First-principles data

OFR2 run on TiNb3CN3 [P3m1], +1.6% biaxial strain in the (0001) plane finished: computed band gap = 0.0 eV
WC run on chalcopyrite CuAlS2, -2% biaxial strain in the (110) plane finished: computed smallest direct gap = 1.774 eV [measured: unstrained CuAlS2 (I-42d): band gap = 3.4 eV]
rigid-ion Morse (force field) run on ZnAl2O4 [Cmcm, orthorhombic] finished: atomic volume = 8 Å³ per atom [measured: ZnAl2O4 (Fd-3m): volume = 9.44 Å³/atom (diffraction)]
DFT (PBEsol) run on chalcopyrite AgAlS2 [I-42d, tetragonal] finished: hole effective mass (harmonic mean over directions) = 0.695 mₑ
DFT (r2SCAN) run on Pd2Ni [Pnma, orthorhombic], spins alternating (010) planes (remark: doubtful) finished: total magnetic moment per atom = 0.0 μB/atom
DFT (PBEsol) run on TiCo3CuAl [Amm2] finished: formation energy per atom = -0.2 eV per atom
DFT (PBEsol) run on Hf2Co3Ni4 [C2/m, monoclinic], -2.4% biaxial strain in the (010) plane finished: electronic density of states near the Fermi level (within about 0.2 eV) = 0.919 states/eV per atom, spin polarisation in the vicinity of the Fermi level = -21.22 %, largest local magnetic moment (spin contribution) = 0.895 μ_B, strain energy = 16.13 meV atom⁻¹, avg. in-plane stress (+ = tension) = -8.904 GPa
ωB97X run on ZrSn2S2Se4 [Cm, monoclinic], at 4 GPa finished: computed smallest direct gap = 5.647 eV
DFT (PBEsol) run on Ag3Mn3VS8 [R-3m, rhombohedral] finished: formation energy per atom = -0.5 eV per atom
MACE-MPA-0 (machine-learned potential) run on W2Ru [P-3m1], on the lattice of V2Ru finished: bulk modulus K = 521 GPa
DFT (PBEsol) run on Hf2Zn3Al3 [Pmmm, orthorhombic] finished: atomic volume = 16 Å³ per atom
MS0 run on NiAs-type BaO [P63/mmc], on the lattice of RaO finished: onset of the high-absorption region (α ≥ 10/μm) = 4.139 eV, reflectivity at 589 nm = 12.84 %, refractive index n (λ = 589 nm) = 2.116, k at 589 nm = 0.000, refractive index n (λ = 193 nm) = 2.365, k at 193 nm = 1.315 [measured: unstrained BaO (Fm-3m): refractive index = 1.98 (at 589.3 nm, 293 K)]
DFT-LDA run on LiHfRhGe [F-43m, cubic] finished: bulk modulus K = 166 GPa
DD-PBE0+SOC run on RbK2Cu3P2 [R-3m, rhombohedral] finished: computed smallest direct gap = 2.190 eV
DFT (r2SCAN) run on C2P2O6S2 [C2/c, monoclinic], at 6 GPa (remark: doubtful) finished: hole effective mass (harmonic mean over directions) = 0.979 mₑ
HSE06+D3(BJ) run on C7H3F2N [P21/m], at 3 GPa (remark: doubtful) finished: hole effective mass (harmonic mean over directions) = 2.215 mₑ